Simulation summary

Formula, Symmetry, Case, Method, Volume [Å^3/atom], experiment
KLaZr2O6, P4/mmm, -, PBE, 14.3, -
Pb2TiRuO6, "I4/m, No. 87", under uniaxial strain of -1.6% in the [001] direction, SevenNet-0 (machine-learned potential), 12.5, -
tetragonal CaTiO3, I4/mcm, +2.4% biaxial strain in the (001) plane, PBE, 11.9, "unstrained CaTiO3 (I4/mcm): volume = 11.76 Å³/atom (298 K, diffraction)"
Cs2PdC2, "P-3m1, No. 164", -, PBE, 30.9, volume = 29.02 Å³/atom (diffraction)
Cu2PbO2, "C2/c, No. 15", -2.25% equibiaxial strain in (010), PBE, 15.5, unstrained Cu2PbO2 (C2/c): volume = 15.08 Å³/atom (diffraction)
Cu3Ag3Sn2, "P4mm, No. 99", -1.5% equibiaxial strain in (001), PBE, 17.3, -
Cd4HgTe5, "I-4, No. 82", -, PBE, 36.9, -
GaAlN2, P3m1, +1% biaxial strain in the (0001) plane, PBE, 11.4, -
scheelite-type strontium molybdate(VI), "I4_1/a, No. 88", under uniaxial strain of +2% in the [001] direction, PBE, 15.4, unstrained SrMoO4 (I41/a): volume = 14.55 Å³/atom (diffraction)
NiPd, "R-3m, No. 166", P = 3 GPa, EAM (force field), 13.0, -
Ge3Sn, "Cm, No. 8", -, GFN1-xTB (tight binding), 26.2, -
WMoN2, "P-3m1, No. 164", +3% equibiaxial strain in (11-20), PET-OMAD-S (machine-learned potential), 10.3, -
Ge3SiO8, "Cmmm, No. 65", -, PBE, 9.4, -
Cd2SeTe, "P3m1, No. 156", -, PBEsol, 31.2, -
Pb2TiSnO6, "I4mm, No. 107", -, PBEsol, 12.9, -
Sm2FeAl, "Pbcm, No. 57", -, PBE, 22.7, -
In2Ga2Se3Te, P3m1, -3% biaxial strain in the (0001) plane, PBE+D3(BJ), 26.9, -
Al3GaO6, "R3, No. 146", -, LDA, 8.6, -
Ni8As6BiSb, "Fmm2, No. 42", under uniaxial strain of -3% in the [001] direction, PBE, 15.5, -
germanium(II) telluride, "F-43m, No. 216", -, CHGNet 0.3.0 (machine-learned potential), 36.6, GeTe (Fm-3m): volume = 27.16 Å³/atom (diffraction)
wurtzite InP, P63mc, -, r2SCAN, 25.7, InP (F-43m): volume = 25.27 Å³/atom (diffraction)
TaNbN, "Cm, No. 8", +4.5% equibiaxial strain in (001), PET-OMAD-S (machine-learned potential), 13.8, -
Ga3AlPAs3, Cm, -, r2SCAN, 22.1, -
double perovskite Na2LiAlH6, -, under uniaxial strain of -1% in the [110] direction, PET-OMAD-S (machine-learned potential), 9.6, -